DFT results

r2SCAN+rVV10 predicts that Ca$_2$In$_3$Bi$_3$ [Pmmm, orthorhombic] has a DOS at E$_F$ with SOC of 0.42 per eV per atom.
r²SCAN predicts that RuPd2Al3 [P4/mmm] has a cell volume per atom of 14 Å^3/atom.
r²SCAN gives Mg$_3$Ga [I4/mmm, tetragonal] a closest Mg–Ga contact distance of 3.05 angstrom and a d$_{NN}$(Mg–Mg) of 3.05 angstrom.
r²SCAN predicts that Fe2Pd4Cu3 [C2/m] has an average Bader charge of Fe of 0.73 e, an average Bader charge of Pd of -0.44 e and an average Bader charge of Cu of 0.09 e.
r²SCAN predicts that In$_5$Bi [R32, rhombohedral] has a color coordinate L* of 94, a CIELAB a* of 0.00, a CIELAB b* of 0.00 and a metric chroma C*$_{ab}$ of 0.00.
Measurements on Ca3SiO (Pnma) find a band gap of 0.87 eV (powder, diffuse reflectance). r²SCAN gives Ca$_3$SiO [Pm$\bar{3}$m, cubic] a calculated E$_g$^dir of 0.18 eV.
r²SCAN predicts that Ti$_6$IrZn [Amm2, orthorhombic] has a cell volume per atom of 16 Å^3/atom.
r2SCAN+rVV10 shifted to the HSE06 gap predicts that SrAg$_2$SnSe$_2$S$_2$ [C2, monoclinic] has a long-wavelength limit of the optical refractive index n$_∞$ of 2.61, an electronic dielectric constant of 6.83, a refractive index n (λ = 589 nm) of 2.93, a static electronic birefringence of 0.238, a birefringence value (Δn) at λ = 589 nm of 0.408 and a photon energy hν at the 1 per micron onset of direct absorption of 2.10 eV.
r²SCAN gives La$_4$CuAg [P4/mmm, tetragonal] an average Bader volume per La atom of 30.8 Å³, an average Bader volume per Cu atom of 27.1 Å³ and an average Bader volume per Ag atom of 31.4 Å³.
r2SCAN+rVV10 predicts that elemental sulfur (S) [P2$_1$2$_1$2$_1$, orthorhombic] has a d$_{NN}$(S–S) of 2.02 angstrom.
r2SCAN+U gives natrochalcite-type RbCu$_2$H$_3$Se$_2$O$_{10}$ a net magnetic moment μ of 0.1 μB per atom.
r²SCAN gives Na$_5$H$_7$Se$_4$O$_{18}$ [P$\bar{1}$, triclinic] a hole effective mass along the a axis of 4.2 m₀.